Task: estimate the PBEsol result for the (100) surface of FeCo3Pd3 in Imm2 (6.6 Å film).
Answer: calculated bandgap energy 0.00 eV

Q: What does HSE12s give for the (11-20) surface of CdGaSbTe in R3m, No. 160 (8.8 Å film)?
A: The calculated smallest valence-to-conduction band gap at the same k-point is 1.850 eV.

Task: estimate the LDA result for La2Cu3Ge in Fmmm, No. 69.
Answer: N(E) within ~0.4 eV of EF 0.686 states/eV per atom

Q: What does r²SCAN+rVV10 give for the (110) surface of TiWCr2N2 in P4mm, No. 99 (4.1 Å film)?
A: The electron work function is 4.06 eV.

Task: estimate the HSE03 result for the (100) surface of SrScP in P4/nmm (4.2 Å film) (remark: doubtful: it includes the strain energy of another functional's geometry).
Answer: surface energy 0.72 J/m^2

Q: What does HSE06+D3(BJ) give for a sheet of Pt5Se9Te in Cm (1 layer)?
A: The calculated smallest valence-to-conduction band gap at the same k-point is 1.636 eV.

Task: estimate the r2SCAN result for a Sb-for-Te substitution in Cu2Al2S3Te in C2, No. 5 (1 in 4).
Answer: lattice constant a 12.04 Å, lattice parameter b 5.487 Å, lattice parameter c 5.488 Å, average of the 4 shortest interatomic distances from the doping site 2.557 Å and volumetric strain based on volume per atom 0.245 %

Task: estimate the MS-PBEl result for PtNi3Ge2 in P4mm, No. 99 (remark: doubtful: it includes the strain energy of another functional's geometry).
Answer: formation energy -0.36 eV/atom

Task: estimate the v2-sregTM result for a (110) surface slab of Hf2NbGa (about 7 Å thick, with Al for the outermost Ga).
Answer: calculated bandgap energy 0.00 eV

Task: estimate the HSE06 result for Hf5Fe4Al in P4/mmm.
Answer: net magnetization 0.14 μ_B/atom

Q: What does DD-r²SCANH give for a neutral Ba-site vacancy in CsBa2Nb3O10 in P4/mmm, No. 123 (32-atom cell)?
A: The calculated max. energy gap near EF is 0.714 eV, the calculated occupied-unoccupied gap is 0.000 eV, the net spin magnetisation per cell is 2 Bohr magnetons and the largest local magnetic moment (spin contribution) is 0.627 Bohr magnetons.
As measured, undoped CsBa2Nb3O10 (P4/mmm) has a band gap of 3.25 eV (powder, diffuse reflectance).

Q: What does HSE06 give for a neutral O-site vacancy (next to 1 Hf, 1 Ti and 1 Zr) in HfZr2TiO8 in C2/m, No. 12 (36-atom cell)?
A: The calculated max. energy gap near EF is 3.126 eV and the calculated occupied-unoccupied gap is 1.067 eV.

Q: What does r2SCAN give for the (110) surface of filled Re3B-type V3PN (11.7 Å film)?
A: The ⟨dNN⟩ is 2.020 Å, the distance between the top and bottom atomic planes of the slab is 10.85 Å and the shortest nearest-neighbor distance is 1.870 Å.

Q: What does HLE17 give for a Sb-for-Te substitution (site 3 of 4) in MgCd5Se2Te4 in P3m1, No. 156 (1 in 12) (remark: doubtful: the moment doesn't fit the electron count, so bands are partly filled on this k-mesh)?
A: The calculated max. energy gap near EF is 0.926 eV and the calculated occupied-unoccupied gap is 0.000 eV.

Task: estimate the HISS result for the (010) surface of Ti2HgBr4 in C2/m, No. 12 (5.2 Å film).
Answer: CBM depth below vacuum 2.96 eV

Task: estimate the r²SCAN+rVV10 result for a Te-for-Ga substitution in 3R-silver gallate (1 in 13).
Answer: substitution energy 5.63 eV

Q: What does PBEsol give for SrSc2S3O in Cmc21, No. 36?
A: The V/N is 18.9 A^3/atom.

Task: estimate the PET-OMat-S (machine-learned potential) result for Hf2VC3 in P-3m1, No. 164.
Answer: VRH shear modulus G 174.2 GPa, Hill Young's modulus EH 423.6 GPa, second-order elastic constant C11 472.3 GPa, second-order elastic constant C12 135.3 GPa, second-order elastic constant C13 140.9 GPa and second-order elastic constant C33 454.8 GPa

Q: What does LAK give for a sheet of Sb2SeTe2?
A: The ionisation energy is 5.15 eV.

Q: What does PBEsol give for Ir substituting for Co (site 1 of 2) in C14 NbCo2 in P63/mmc (1 in 24)?
A: The N(E) within ~0.4 eV of EF is 1.452 states/eV per atom, the spin polarisation of the electronic states near the Fermi level is -3.78 %, the net spin magnetisation per cell is 4.679 Bohr magnetons and the largest local magnetic moment (spin contribution) is 0.512 Bohr magnetons.

Task: estimate the MACE-MPA-0 (machine-learned potential) result for BaRu2O8 in C2/m, No. 12.
Answer: V/N 18.3 A^3/atom

Q: What does HSE06 give for SrCuMnSe3 in P21/m?
A: The largest local magnetic moment (spin contribution) is 4.316 Bohr magnetons.

Task: estimate the r2SCAN result for Hf3Zr3VBi2 in P31m.
Answer: N(E) within ~0.4 eV of EF 0.756 states/eV per atom

Q: What does HSE06 give for a sheet of HRhS2?
A: The CBM depth below vacuum is 4.54 eV.

Task: estimate the LDA result for a Cd-for-Ti substitution in orthorhombic perovskite barium metatitanate (25% Cd) (remark: doubtful).
Answer: net spin magnetisation per cell 0.077 Bohr magnetons

Task: estimate the PBEsol+DMFT result for the (110) surface of HfRu2Ge in Fm-3m, No. 225 (4.4 Å film).
Answer: calculated bandgap energy 0.00 eV

Q: What does PBEsol give for La2ZnSi in P21/m, No. 11 (remark: without LO-TO splitting)?
A: The top zone-centre optical mode is 283 1/cm.

Task: estimate the mBEEF result for CaPt3B in P4mm, No. 99 (remark: doubtful).
Answer: N(E) within ~0.4 eV of EF 0.360 states/eV per atom

Task: estimate the HSE06 result for the (100) surface of Li2InSbSe4 in I-4m2, No. 119 (11.1 Å film) (remark: doubtful: this k-mesh is coarse for a metal).
Answer: CBM depth below vacuum 4.52 eV

Task: estimate the HSE06 result for the (110) surface of MgZrPtPd in F-43m (11.4 Å film) (remark: doubtful: it includes the strain energy of another functional's geometry).
Answer: surface energy 1.40 J/m^2

Q: What does AM05 give for Mn substituting for Pt in Pt3Al in Pm-3m (1 in 24) (remark: doubtful: it includes the strain energy of another functional's geometry)?
A: The substitution energy is 0.03 eV.

Task: estimate the HSE06 result for the (100) surface of InAl4As3Sb2 in C2, No. 5 (9.4 Å film).
Answer: ionisation energy 5.37 eV